DFT results

1. SnPb2SSe2 in #164: DFT-r2SCAN atomic volume 28 Å3/atom
2. In5As4Sb in R3m: DFT-PBEsol atomic volume 29 Å3/atom
3. YTaO4 (yttrium tantalate) in #36: DFT-HSE06 atomic volume 13 Å3/atom [observed: YTaO4 (P2/c): volume = 12.25 Å³/atom (diffraction)]
4. InB3As4 in #160, P = 10 GPa: DFT-HSE06 atomic volume 15 Å3/atom
5. SrAuSn2Si in #107: MS1 atomic volume 24 Å3/atom
6. CsSiS3 in #2, under uniaxial strain of -1.5% in the [100] direction: DFT-PBEsol atomic volume 27 Å3/atom
7. HgO in P3221: rev-vdW-DF2 (remark: doubtful) atomic volume 17 Å3/atom [observed: HgO (Imm2): volume = 16.13 Å³/atom (diffraction)]
8. IrAg5 in #65: HSEsol atomic volume 16 Å3/atom
9. Ti3S4Se2 in #8: rVV10 atomic volume 21 Å3/atom
10. B4P2NSb in #115: DFT-PBEsol atomic volume 11 Å3/atom
11. InSb (indium antimonide), P = 3 GPa: DFT-PBEsol atomic volume 33 Å3/atom [observed: InSb (F-43m) at ambient pressure: volume = 33.85 Å³/atom (diffraction)]
12. Ag2Al2SSe3 in C2: PET-OMAD-S (machine-learned potential) atomic volume 23 Å3/atom
13. rutile SnO2 in P42/mnm, +0.75% biaxial strain in the (100) plane: DFT-HSE06 atomic volume 12 Å3/atom [observed: unstrained SnO2 (P42/mnm): volume = 11.91 Å³/atom (diffraction)]
14. BaCa2Sr3F6 in C2/m: PET-MAD-S 1.6 (machine-learned potential) atomic volume 24 Å3/atom
15. BS (boron monosulfide) in #42: rVV10 atomic volume 14 Å3/atom
16. Zn5S3SeTe in #44: Stillinger-Weber (force field) atomic volume 22 Å3/atom
17. PtAg in #194: DFT (LDA) atomic volume 15 Å3/atom
18. Nb2Au in #129: DFT (LDA) atomic volume 17 Å3/atom
19. Rb2NaZrOF5 in I4mm: SevenNet-l3i5 (machine-learned potential) atomic volume 18 Å3/atom
20. 2H-TaS2 in P63/mmc, +1.5% uniaxial strain along [1-100]: HSE06+D3(BJ) atomic volume 18 Å3/atom [observed: unstrained TaS2 (P63/mmc): volume = 19.18 Å³/atom (diffraction)]
21. Ta4Hf3NbC4 in P1: DFT-HSE06 atomic volume 15 Å3/atom
22. MgPb3SnS5 in #160, under uniaxial strain of -2.4% in the [0001] direction: r2SCAN+SOC atomic volume 24 Å3/atom
23. rock-salt NbC in Fm-3m, +2.25% uniaxial strain along [111]: DFT-PBEsol atomic volume 11 Å3/atom [observed: unstrained NbC (Fm-3m): volume = 11.16 Å³/atom (diffraction)]
24. YZrIn2 in #225: rev-vdW-DF2 atomic volume 24 Å3/atom